L12 Ag3Au (Pm-3m), on the lattice of MgAg3
functional: PBE
bulk modulus: 95 GPa

Sb3Ga4As7 (R3m)
functional: revPBE+D3(BJ)
remark: doubtful: it includes the strain energy of another functional's geometry
ΔH_f: -0.05 eV atom⁻¹

YSc2Al3N6 (C2/m)
functional: PBEsol
remark: doubtful
mean nearest-neighbour distance: 2.154 angstrom
cell parameter along the c axis: 6.205 angstrom
lattice angle β of the conventional cell: 108.5 deg
⟨d⟩ from the Al site to its 6 NNs: 2.197 angstrom

SnMg2GeO6 (R3), +0.75% shear strain between [0001] and [11-20]
functional: PBE
ΔE vs. the undeformed cell: 0.123 meV atom⁻¹
shearing stress (τ): 0.503 GPa

Ge3Si (Pmn2_1), -0.75% uniaxial strain along [001]
functional: LDA
calculated E_gap: 0.28 eV

Ge2SSe (Pmn21), -1.5% uniaxial strain along [100]
functional: rev-vdW-DF2
lattice constant a: 3.735 angstrom
b lattice parameter: 10.82 angstrom
cell parameter along the c axis: 4.413 angstrom
theoretical density: 4.770 g cm⁻³
mean nearest-neighbour distance: 2.510 angstrom
min. S–1NN distance: 2.450 angstrom

RuPdNi2Si4 (Pm)
functional: SevenNet-l3i5 (machine-learned potential)
remark: doubtful: it relaxed to a cell whose proportions differ from the given one's by over 8%; without LO-TO splitting
highest optical phonon frequency at Γ: 380 cm⁻¹

BaSrRu2O6 (Pmma), Pmma order with 67% unlike pairs
functional: PBE
remark: doubtful: it includes the strain energy of another functional's geometry
relative energy E_rel (reference: Imm2 ordering): 21.44 meV atom⁻¹

Hf3ZrMoWN6 (R3), -1.2% biaxial strain in the (0001) plane
functional: PBEsol
electronic density of states near the Fermi level (within about 0.4 eV): 0.383 states/eV per atom
ΔE vs. the undeformed cell: 5.740 meV atom⁻¹
mean in-plane stress σ_∥ (positive = tensile): -7.010 GPa

rock salt zirconium carbide (Fm-3m)
functional: r2SCAN
electronic density of states near the Fermi level (within about 0.2 eV): 0.134 states/eV per atom

CoY6Br10 (P-1), -2% uniaxial strain along [100]
functional: PBEsol
lattice constant a: 7.016 angstrom

IrNiCa3O6 (R-3c)
functional: PBE+U
lattice constant a: 9.221 angstrom
cell parameter along the c axis: 11.07 angstrom

SnGe7SSe7 (Pm), +1.5% uniaxial strain along [001], other dimensions held
functional: optB88-vdW
remark: doubtful
m_e*: 0.33 mₑ

ZrSSe, ultrathin sheet
functional: optB88-vdW
electron affinity χ: 5.36 eV

Ge3Si11 (R3m), -0.5% uniaxial strain along [0001]
functional: PBE0
calculated E_gap: 1.59 eV

wurtzite aluminum arsenide
functional: PBE
remark: without LO-TO splitting
highest optical phonon frequency at Γ: 349 cm⁻¹
experiment: AlAs (zinc blende, F-43m): highest zone-centre phonon = 363 cm⁻¹ (Raman)

Ge5Si3 (Cm), +4.5% uniaxial strain along [100]
functional: HSE06@PBE
calculated E_gap: 0.64 eV

Ni3PtFe2Mn2 (Amm2)
functional: PBE
net spin moment: 1.77 μB/atom

Fe5PtNi4 (P4/mmm)
functional: r2SCAN
electronic density of states near the Fermi level (within about 0.2 eV): 0.603 states/eV per atom
near-E_F spin polarization: -53.63 %
maximum local spin moment: 2.995 μ_B

PtMo3S8 (P-6m2)
functional: PBE+D3(BJ)
theoretical density: 5.846 g cm⁻³
mean nearest-neighbour distance: 2.411 angstrom
lattice constant a: 3.184 angstrom
cell parameter along the c axis: 23.92 angstrom
⟨d⟩ from the Pt site to its 6 NNs: 2.423 angstrom

MgTi (Pm-3m)
functional: PBEsol
electronic density of states near the Fermi level (within about 0.2 eV): 0.841 states/eV per atom
average v_F: 2.055 10⁵ m/s
G_VRH: 33.97 GPa
VRH-averaged elastic modulus E: 88.54 GPa
elastic stiffness coefficient c11: 85.73 GPa
elastic stiffness coefficient c12: 69.58 GPa

Y2AsPO8 (I-42d)
functional: MACE-MPA-0 (machine-learned potential)
average volume per atom: 26.6 Å^3/atom

hcp nickel
functional: LDA
electronic density of states near the Fermi level (within about 0.2 eV): 1.915 states/eV per atom
average v_F: 2.061 10⁵ m/s
near-E_F spin polarization: -83.20 %
maximum local spin moment: 0.648 μ_B
ΔE vs. FCC: 26.75 meV atom⁻¹
experiment: Ni (Fm-3m): ordered moment = 0.6 μB (for Ni, reduced to saturation at 0 K)

FeGeSSe (Pmc21)
functional: MACE-MPA-0 (machine-learned potential)
remark: not the ground state
G_VRH: 20.73 GPa
VRH-averaged elastic modulus E: 52.79 GPa
highest Gamma-point phonon wavenumber of the calculated cell: 279.5 cm⁻¹
polycrystalline Poisson's ratio ν (Hill average): 0.273
longitudinal wave speed c_L in a polycrystal: 3.623 km/s
aggregate shear-wave velocity V_S: 2.024 km/s